Calculated properties

HSE06 gives orthorhombic bismuth orthoniobate (Cmc2_1) ((001)-plane biaxial strain: -0.75%) a theoretical smallest direct gap of 4.009 eV, an energy relative to the unstrained cell of 1.345 meV/atom and a mean in-plane stress, positive in tension of -1.865 GPa. Experimentally, unstrained BiNbO4 (P-1) has a band gap of 3.36 eV (powder, diffuse reflectance).
HSE06 gives monoclinic MnPt2Co3 (C2/m) (remark: doubtful: the cell isn't fully relaxed) a volume of 14 Å³/atom.